{"compound": "rhombohedral Y-Co compound YCo₃", "space_group": "R3̄m, No. 166", "method": "PBEsol", "mean atomic volume [Å3/atom]": 13.8, "experiment": "volume = 14.79 Å³/atom (diffraction)"}
{"compound": "Nd2V2O7", "space_group": "Fd-3m", "system": "-3% biaxial strain in the (001) plane", "method": "PBEsol", "mean atomic volume [Å3/atom]": 11.3}
{"compound": "zinc-blende cadmium telluride", "space_group": "F4̄3m, No. 216", "system": "+1% [111] uniaxial strain", "method": "PBEsol", "mean atomic volume [Å3/atom]": 34.4, "experiment": "unstrained CdTe (F-43m): volume = 34.01 Å³/atom (diffraction)"}
{"compound": "rhombohedral Ni-Pt compound NiPt", "space_group": "R3̄m, No. 166", "system": "pressurized to 1.5 GPa", "method": "PBEsol", "mean atomic volume [Å3/atom]": 12.9}
{"compound": "rhombohedral VTi₄C₂N₃", "space_group": "R3m, No. 160", "method": "PBEsol", "mean atomic volume [Å3/atom]": 9.3}
{"compound": "trigonal ordered Ge₀.₃₇₅Si₀.₆₂₅", "space_group": "P3m1, No. 156", "system": "ε_biax = -1% in the (0001) plane", "method": "PBEsol", "mean atomic volume [Å3/atom]": 20.7}
{"compound": "tetragonal AgNbO₃ (silver niobium oxide)", "space_group": "P4/mbm, No. 127", "system": "ε_biax = -2% in the (001) plane", "method": "MACE-MPA-0 (machine-learned potential)", "mean atomic volume [Å3/atom]": 12.4, "experiment": "unstrained AgNbO3 (Pbcm): volume = 12.15 Å³/atom (292 K, diffraction)"}
{"compound": "hexagonal Zr₂Pb₂P₃Cl₃", "space_group": "P6̄m2, No. 187", "method": "PET-MAD-S 1.6 (machine-learned potential)", "mean atomic volume [Å3/atom]": 23.2}
{"compound": "orthorhombic zirconium tantalum silicide (ZrTa₃Si₄)", "space_group": "Pmm2, No. 25", "method": "PBEsol", "mean atomic volume [Å3/atom]": 16.1}
{"compound": "monoclinic hafnium titanium nitride (HfTi₂N₃)", "space_group": "C2/m, No. 12", "system": "ε_biax = +3% in the (001) plane", "method": "PBE", "mean atomic volume [Å3/atom]": 10.8}
{"compound": "T1-phase sodium niobium oxide", "space_group": "Cmcm, No. 63", "system": "ε_biax = -1.5% in the (001) plane", "method": "PBEsol", "mean atomic volume [Å3/atom]": 11.5, "experiment": "unstrained NaNbO3 (Pbcm): volume = 11.88 Å³/atom (diffraction)"}
{"compound": "orthorhombic Fe-Pt-Ni compound Fe₂PtNi", "space_group": "Cmmm, No. 65", "system": "ε_biax = +3% in the (010) plane", "method": "MACE-MPA-0 (machine-learned potential)", "mean atomic volume [Å3/atom]": 13.2}
{"compound": "tetragonal sodium silicide (NaSi₅)", "space_group": "P4̄2₁m, No. 113", "method": "r²SCAN", "mean atomic volume [Å3/atom]": 18.1}
{"compound": "zinc-blende GaSb", "space_group": "F-43m", "method": "SevenNet-0+D3(BJ) (machine-learned potential)", "mean atomic volume [Å3/atom]": 28.8}
{"compound": "AuZn", "space_group": "Fd-3m", "method": "r²SCAN", "mean atomic volume [Å3/atom]": 16.1, "experiment": "AuZn (Pm-3m): volume = 16.23 Å³/atom (diffraction)"}
{"compound": "monoclinic lead tungsten oxide (PbWO₅)", "space_group": "Pm, No. 6", "method": "PET-MAD-S 1.6 (machine-learned potential)", "mean atomic volume [Å3/atom]": 13.8}
{"compound": "TiCu", "space_group": "P-6m2", "method": "MACE-MPA-0 (machine-learned potential)", "mean atomic volume [Å3/atom]": 14.5, "experiment": "TiCu (P4/mmm): volume = 14.08 Å³/atom (diffraction)"}
{"compound": "Ir3Ni5Ge2Si6", "space_group": "Pm", "system": "-1% biaxial strain in the (001) plane", "method": "PBE", "mean atomic volume [Å3/atom]": 13.5}
{"compound": "hexagonal lanthanum oxysulfide", "system": "ε_biax = +1.2% in the (101̄0) plane", "method": "PBE", "mean atomic volume [Å3/atom]": 20.4, "experiment": "unstrained La2O2S (P-3m1): volume = 19.70 Å³/atom (diffraction)"}
{"compound": "KCdSb", "space_group": "P63mc", "method": "PET-OMat-S (machine-learned potential)", "mean atomic volume [Å3/atom]": 40.6}
{"compound": "monoclinic magnesium zinc oxide (MgZn₂O₃)", "space_group": "Cm, No. 8", "system": "ε_biax = +1.6% in the (001) plane", "method": "PET-OMat-S (machine-learned potential)", "mean atomic volume [Å3/atom]": 12.5}
{"compound": "rock-salt hafnium mononitride", "space_group": "Fm3̄m, No. 225", "method": "r²SCAN", "mean atomic volume [Å3/atom]": 11.5, "experiment": "volume = 11.53 Å³/atom (diffraction)"}
{"compound": "rhombohedral NiO (nickel(II) oxide)", "space_group": "R3̄m, No. 166", "method": "PBEsol", "mean atomic volume [Å3/atom]": 8.7, "experiment": "NiO (Fm-3m): volume = 9.08 Å³/atom (diffraction)"}
{"compound": "monoclinic gadolinium gallium aluminum oxide (GdGa₂AlO₆)", "space_group": "Cm, No. 8", "method": "MACE-MPA-0 (machine-learned potential)", "mean atomic volume [Å3/atom]": 12.0}